Simulation summary

| formula | symmetry | system | functional | remark | result | measured |
|---|---|---|---|---|---|---|
| MoO2Se | P4/mmm, No. 123 | at 15 GPa | revPBE | - | volume 17 Å³/atom | - |
| bismuth (Bi) | P4/nmm, No. 129 | - | r2SCAN+D3(BJ) | doubtful | volume 34 Å³/atom | Bi (R-3m): volume = 35.07 Å³/atom (78 K, diffraction) |
| BaPbPI | Pmm2, No. 25 | - | DFT (PBEsol) | - | volume 46 Å³/atom | - |
| Li2TaSbO6 | P4/m, No. 83 | at 3 GPa | HSE06@PBE | - | calculated smallest direct gap 4.221 eV | - |
| ordered PbTe0.5S0.5 | Ima2, No. 46 | - | DFT (PBEsol) | doubtful | density of states within about 0.2 eV of the Fermi level 0.169 states/eV per atom | - |
| ordered GaTe0.25Se0.25S0.5 | P3m1, No. 156 | - | r2SCAN+rVV10 | doubtful: it includes the strain energy of another functional's geometry | energy of formation -0.6 eV/atom | - |
| ordered PdGe0.5Si0.5 | P2_1, No. 4 | - | DFT (PBEsol) | - | volume 15 Å³/atom | - |
| osbornite (titanium nitride) | - | - | DFT-LDA | - | volume 9 Å³/atom | volume = 9.49 Å³/atom (diffraction) |
| ordered CdS0.5Se0.25Te0.25 | Pm, No. 6 | at 1 GPa | HSE06@PBE | - | calculated band gap 1.1 eV | - |
| SrPd2Ge2 | I4/mmm | - | MS2 | - | energy of formation -0.7 eV/atom | - |
| Y2Ge2Te5 | P-3m1, No. 164 | - | r2SCAN+SOC | doubtful: it includes the strain energy of another functional's geometry | energy of formation -0.9 eV/atom | - |
| AuScSe2 | P3m1, No. 156 | +1.2% (11-20) biaxial strain | DFT (PBEsol) | - | calculated band gap 0.0 eV | - |